First-principles data

Ba2CuB2O6 (R-3m) by DFT (PBEsol) → volume 12.1 Å³ per atom [measured: Ba2CuB2O6 (Pnma): volume = 14.30 Å³/atom (diffraction)]
HfRuRhIn (P-43m) by MACE-MPA-0 (machine-learned potential) → energy of formation -0.66 eV per atom
U3Si2C2 (I4/mmm) by MACE-MPA-0 (machine-learned potential) → volume 16.0 Å³ per atom
CoCu2 (P-3m1), -1.5% biaxial strain in the (0001) plane by MEAM (force field) → volume 11.5 Å³ per atom
Ta3PbC (Cmcm) by DFT (LDA) (remark: doubtful: it includes the strain energy of another functional's geometry) → energy of formation -0.12 eV per atom
6H-silicon carbide, [1-100]–[11-20] shear strain: +0.75% by SCAN → onset of strong absorption (10 per μm) 5.046 eV, reflectance at 589 nm 20.48 %, refractive index at 589 nm 2.653, extinction coefficient at 589 nm 0.000, refractive index at 193 nm 3.967, extinction coefficient at 193 nm 1.234 [measured: unstrained SiC (6H, P63mc): refractive index = 2.6 (visible range)]
PbCd2Se3 (P21/m) by DFT (PBEsol) → calculated smallest direct gap 0.779 eV
Zr6PdSe2 (P-62m), at 15 GPa by hybrid DFT (HSE06) → volume 18.1 Å³ per atom
TaPd2In (P4/mmm) by AM05 → density of states within about 0.2 eV of the Fermi level 0.771 states/eV per atom, mean Fermi velocity 3.358 10⁵ m/s
HfNbCSi (R3m) by MACE-MPA-0 (machine-learned potential) → energy of formation -0.62 eV per atom
WMoS2Se2 (P3m1) by HSE06+D3(BJ) → calculated band gap 1.37 eV [measured: WMoS2Se2 (alloy, P63/mmc): optical gap = 1.74 eV (nanostructure, UV-Vis absorbance)]
CsCl-type PdAl, (001) biaxial strain, ε = -0.8% by MS-PBEl (remark: doubtful: the k-mesh, or the interpolation on it, may be too coarse) → volume 14.2 Å³ per atom